Calculated properties

AK13 run on YInSe2 in R-3m finished: calculated smallest direct gap = 1.940 eV
DFT (LDA) run on Si-III, under uniaxial strain of +3% in the [001] direction, other dimensions fixed finished: calculated band gap = 0.00 eV [lab value: unstrained Si (Ia-3): band gap 0.03 eV (far-infrared transmission)]
DFT-PBEsol run on CsHF in C2/m finished: lattice constant a = 5.834 Å, lattice constant b = 5.834 Å, density = 3.758 g/cm³, β of the conventional cell = 109.4 °
DFT-HSE06 run on WMo3S6Te2 in P3m1, (0001) biaxial strain, ε = +1.2% finished: calculated band gap = 0.65 eV
BEEF-vdW run on Sn2Pt2S6TeSe in Cm finished: formation energy = -0.39 eV per atom
DFT-r2SCAN run on WCo2Ni in I4/mmm finished: lowest optical phonon at the zone centre (negative if imaginary) = 163.9 cm⁻¹
PET-OMat-S (machine-learned potential) run on PdMnO2 in R-3m, lattice fixed to that of PdCoO2 (remark: without LO-TO splitting) finished: highest zone-center phonon frequency = 667 cm⁻¹
DFT-r2SCAN run on Hg4Se3Te in P3m1 (remark: without LO-TO splitting) finished: highest zone-center phonon frequency = 172 cm⁻¹
DFT-HSE06 run on B19 TiPt, (001) biaxial strain, ε = +2% finished: lowest optical phonon at the zone centre (negative if imaginary) = 70.23 cm⁻¹
DFT (LDA) run on L12 Ni3Ge, under uniaxial strain of +1.6% in the [111] direction, other dimensions fixed finished: density of states within about 0.2 eV of the Fermi level = 0.572 states/eV per atom, mean Fermi velocity = 1.454 10⁵ m/s, energy relative to the unstrained cell = 3.143 meV/atom, uniaxial stress, positive in tension = 6.053 GPa
DFT (LDA) run on MgZnO2 in P-3m1, +0.5% uniaxial strain along [0001] finished: volume = 9.2 Å³ per atom
DFT-r2SCAN run on MgCd2ZnO4 in R3m (remark: without LO-TO splitting) finished: highest zone-center phonon frequency = 613 cm⁻¹
MACE-MPA-0 (machine-learned potential) run on Au5Sn in R32 (remark: without LO-TO splitting) finished: highest zone-center phonon frequency = 120 cm⁻¹
WC run on cubic BaFeO3, under an applied pressure of 3 GPa finished: volume = 11.7 Å³ per atom [lab value: BaFeO3 (R3m) at ambient pressure: volume 13.08 Å³/atom (293 K, diffraction)]
DFT-r2SCAN run on BaAlCu2 in R3m finished: density of states within about 0.2 eV of the Fermi level = 0.646 states/eV per atom, mean Fermi velocity = 4.737 10⁵ m/s, Drude plasma energy (mean over directions) = 4.928 eV, Drude plasma energy (in the basal plane) = 5.810 eV, Drude plasma energy (along c) = 2.314 eV, resistivity times mean free path, ρλ (mean over directions) = 13.77 10⁻¹⁶ Ω m²
DFT-HSE06 run on ZnTiN2 in I-42d, +1.5% biaxial strain in the (001) plane finished: calculated smallest direct gap = 3.666 eV